Computed values

With PBEsol, we obtain for a free-standing 2D crystal of ordered GaTe$_{0.5}$Se$_{0.25}$S$_{0.25}$ a calculated bandgap energy of 1.48 eV. Experiment gives PbNCSCl (Pnma) a volume of 20.74 Å³/atom (293 K, diffraction). With LDA, we obtain for PbNCSCl in P2$_{1}$/m, No. 11 a mean atomic volume of 19.3 Å3/atom. With PBE, we obtain for the (110) surface of PtNi5 in Pmmm (6.3 Å film) a density of states within about 0.2 eV of the Fermi energy of 1.854 states/eV per atom, a spin polarisation of the electronic states near the Fermi level of -78.03 % and a maximum spin magnetic moment on a single atom of 0.787 μB. With r2SCAN, we obtain for the (010) surface of sodium cuprate(III) (NaCuO$_{2}$) in C2/m, No. 12 (6.9 Å thick film) a surface energy of 2.10 J m⁻².